Computed values

| Crystal | Space group | System | Method | Remark | Highest zone-center phonon [cm-1] | observed |
|---|---|---|---|---|---|---|
| ZrP | Fm-3m | at 2.5 GPa | PBEsol | without LO-TO splitting | 344 | - |
| Ge₆Pb₂Si₃Sn | P31m | (0001)-plane biaxial strain: -1.6% | PET-OMat-S (machine-learned potential) | without LO-TO splitting | 344 | - |
| rocksalt lead monotelluride | - | - | PBEsol | without LO-TO splitting | 43 | highest zone-centre phonon = 18 cm⁻¹ (rock salt, 5 K, optical spectroscopy) |
| FeSi-type ruthenium monosilicide | - | - | PBE | without LO-TO splitting | 436 | - |
| anatase titanium(IV) oxide | - | +2% [001] uniaxial strain, lateral dimensions fixed | PET-OMAD-S (machine-learned potential) | without LO-TO splitting | 605 | unstrained TiO2 (anatase, I41/amd): highest zone-centre phonon = 639 cm⁻¹ (powder, Raman) |
| hcp copper | - | P = 6 GPa | GFN1-xTB (tight binding) | without LO-TO splitting | 182 | - |
| Ga3AlP2As2 | Cm | - | r2SCAN+D4 | without LO-TO splitting | 439 | - |
| lead scandium tantalum oxide | P4/mmm | - | LDA | without LO-TO splitting | 784 | Pb2ScTaO6 (Fm-3m): highest zone-centre phonon = 830 cm⁻¹ (Raman scattering) |